1. Ba$_{6}$Ni$_{5}$O$_{15}$ in R32, -1% equibiaxial strain in (10$\bar{1}$0): r²SCAN maximum site-projected spin moment 1.618 μ_B, ΔE vs. the undeformed cell 2.182 meV atom⁻¹, ⟨σ$_{∥}$⟩ (tension positive) -2.297 GPa
2. Na2MnSiSe4 in P-4: HSE maximum site-projected spin moment 4.462 μ_B
3. NaCr$_{3}$O$_{6}$ in Cc: r²SCAN maximum site-projected spin moment 2.680 μ_B
4. K$_{2}$MnS$_{2}$ in Ibam, uniaxial [100] strain of -0.75%: LAK maximum site-projected spin moment 4.366 μ_B; vs lab value: unstrained K2MnS2 (orthorhombic K2MnS2 type, Ibam): ordered moment = 2.279 μB (single crystal, for Mn, 4 K, single-crystal neutron diffraction)
5. Cs$_{4}$RhO$_{4}$ in C2/m: GGA-PBEsol maximum site-projected spin moment 1.527 μ_B
6. C$_{8}$H$_{28}$F$_{6}$N$_{2}$O$_{4}$V$_{2}$ in P$\bar{1}$: r2SCAN+rVV10 maximum site-projected spin moment 1.034 μ_B
7. FeSnPb$_{2}$O$_{6}$ in R$\bar{3}$, R$\bar{3}$ atomic arrangement with 0% mixed pairs: HSEsol maximum site-projected spin moment 3.724 μ_B
8. AgNiF4 in P21/c, spins up-down-up-down: PBEsol+U maximum site-projected spin moment 1.838 μ_B, energy relative to the FM-initialized state -32.94 meV per Ni atom
9. AcMnTeO6 in P312: GGA-PBEsol maximum site-projected spin moment 2.208 μ_B
10. C8H28F10N4O2Ti2 in P21/c, at 2.5 GPa: HSE (remark: not the ground state) maximum site-projected spin moment 0.877 μ_B
11. OsS$_{2}$Br$_{12}$ in C2/m, pressurized to 1.5 GPa: HISS maximum site-projected spin moment 1.474 μ_B
12. PbMn$_{2}$F$_{6}$ in P$\bar{3}$1m, AFM stacking of FM (11$\bar{2}$0) layers: optB88-vdW maximum site-projected spin moment 4.572 μ_B, total energy relative to the ferromagnetically initialized calculation -5.59 meV per Mn atom